First-principles data

At the PET-OMat-S (machine-learned potential) level, chalcopyrite CdGeAs2 in I-42d (-2.4% biaxial strain in the (100) plane) shows a strain energy of 7.236 meV atom⁻¹ and an average in-plane normal stress (+ tensile, − compressive) of -1.904 GPa. According to PBEsol, FeCe₂MgO₆ in C2/m, #12 (6 GPa) (remark: doubtful) has an a-axis length of 9.346 Å. At the PBEsol level, ULi₃O₄ in I4/mmm, #139 shows a net magnetization of 0.12 μ_B/atom. At the SevenNet-l3i5 (machine-learned potential) level, V₂Al₂BaO₈ in P3̄, #147 (remark: without LO-TO splitting) shows a highest Γ-point phonon frequency of 860 1/cm. At the OFR2 level, VW4Ge3 in I4/mcm shows a density of states within about 0.4 eV of the Fermi energy of 0.533 states/eV per atom. According to PET-MAD-S 1.6 (machine-learned potential), PtSrBa in P4/nmm, #129 has a lowest q = 0 optical phonon frequency ν_opt (minus sign if imaginary) of 33.96 1/cm. When PtMo3 (A15, Pm-3n) at ambient pressure is measured, the band gap is 0 eV (a metal, no gap). At the HSE12s level, Cr3Si-type PtMo₃ (20 GPa) shows a computed band gap Eg of 0.00 eV. At the r2SCAN level, Cu₃Au₂Ca₂ in C2/m, #12 (uniaxial strain ε = +2.4% along [001]) shows a V/N of 19.0 Å³/atom. According to MACE-MPA-0 (machine-learned potential), RuNb₅Ge₂ in P4̄m2, #115 has a lowest q = 0 optical phonon frequency ν_opt (minus sign if imaginary) of 94.54 1/cm. At the HSE06 level, Co₅MoTaW in Cm, #8 (fixed WTaMoRu₅ cell) (remark: doubtful) shows a density of states within about 0.2 eV of the Fermi energy of 0.335 states/eV per atom, a near-EF spin polarization of 48.17 % and a maximum atom-resolved spin moment of 2.310 Bohr magnetons. At the HSE06 level, Pt6GaGe in I-42m (-0.8% biaxial strain in the (001) plane) shows a density of states within about 0.2 eV of the Fermi energy of 0.420 states/eV per atom, a strain energy of 1.374 meV atom⁻¹ and an average in-plane normal stress (+ tensile, − compressive) of -1.795 GPa. According to HSE06, InYOSe₂ in P4/nmm, #129 has a computed band gap Eg of 1.64 eV. Experimentally, BaSi7P10 (P1) has a = 6.154, b = 8.042, c = 8.14 Å (single crystal, single-crystal X-ray diffraction, on the paper's own axes). According to r2SCAN, BaSi₇P₁₀ in P1, #1 has an a-axis length of 6.211 Å, a unit-cell parameter b of 8.148 Å, a c of 8.196 Å, a ρ of 2.880 g/cm^3 and a ⟨dNN⟩ of 2.294 Å. At the HSE06 level, ordered Sn₀.₅Ge₀.₅Se in C2, #5 (remark: doubtful: it includes the strain energy of another functional's geometry) shows an energy relative to the ordered C2/m structure of -33.65 meV atom⁻¹. At the EAM (force field) level, Ag₄Ni₂PtCo in I4mm, #107 (remark: without LO-TO splitting) shows a highest Γ-point phonon frequency of 223 1/cm. At the mTASK level, Rb2TeSeS4 in P1 (+2.4% uniaxial strain along [001]) (remark: doubtful) shows a hole conductivity effective mass (directional harmonic mean) of 1.438 m_0. At the TPSS level, NbTiSe in P4/nmm, #129 shows a density of states within about 0.2 eV of the Fermi energy of 0.619 states/eV per atom. At the LMBJ level, PtHfSSe₃ in Cm, #8 shows a hole conductivity effective mass (directional harmonic mean) of 1.101 m_0. According to HSE06, CrFeIr2 in Pmmm (+3% biaxial strain in the (001) plane, other dimensions held) (remark: doubtful: the run may have ended in a false, metastable or unconverged electronic or spin state) has a maximum atom-resolved spin moment of 3.519 Bohr magnetons. Experiment gives unstrained MnCo2Si (L21, Fm-3m) an ordered moment of 3.6 μB (for Mn). According to r2SCAN, Heusler MnCo2Si in Fm-3m (+2% biaxial strain in the (111) plane) has a density of states within about 0.2 eV of the Fermi energy of 0.292 states/eV per atom, an average electron speed at the Fermi level of 5.518 10⁵ m/s, a near-EF spin polarization of 95.55 %, a maximum atom-resolved spin moment of 3.191 Bohr magnetons, a strain energy of 13.38 meV atom⁻¹ and an average in-plane normal stress (+ tensile, − compressive) of 9.456 GPa. At the HISS level, NiAg in Pmma (remark: doubtful: the cell isn't fully relaxed; without LO-TO splitting) shows a highest Γ-point phonon frequency of 196 1/cm. At the PBEsol level, Y₂SiCrO₈ in I4̄, #82 shows an average electron effective mass of 3.20 m_0. According to PET-MAD-S 1.6 (machine-learned potential), SrCa2TeN4 in Pmn21 has a ΔEf of -0.60 eV/atom. At the r2SCAN level, Co5GaAs in P4/mmm shows a ΔEf of 0.03 eV/atom. According to EAM (force field), Cu₃Al₄Co in P3m1, #156 (remark: doubtful: it relaxed to a cell whose proportions differ from the given one's by over 8%; without LO-TO splitting) has a highest Γ-point phonon frequency of 296 1/cm. According to HISS, SnGaZnAs₃ in Imm2, #44 has a computed smallest direct gap of 0.940 eV and a hole conductivity effective mass (directional harmonic mean) of 0.130 m_0. At the r²SCAN+D3(BJ) level, Pd3TaTeSe7 in Pm shows a shortest Pd–X distance (X in the first shell) of 2.483 Å. At the MVS level, FeCr₃ in Cmcm, #63 (-2.4% (001) biaxial strain) (remark: doubtful) shows a net magnetization of 0.67 μ_B/atom. At the r2SCAN level, Ta3NbSi2 in Cmcm shows a ρ of 11.89 g/cm^3, a ⟨dNN⟩ of 2.601 Å, an a-axis length of 5.070 Å, a unit-cell parameter b of 8.732 Å, a c of 8.727 Å and a mean distance between the tantalum site and the 15 closest atoms of 3.021 Å. According to PET-OMAD-S (machine-learned potential), CsTlNaYCl6 in F-43m (remark: without LO-TO splitting) has a highest Γ-point phonon frequency of 291 1/cm. According to r2SCAN, Al₆CuAg₂ in Immm, #71 has a density of states within about 0.2 eV of the Fermi energy of 0.282 states/eV per atom. At the r2SCAN level, IrLaBa₂O₆ in C2/m, #12 (-1% (001) biaxial strain) shows a V/N of 15.7 Å³/atom.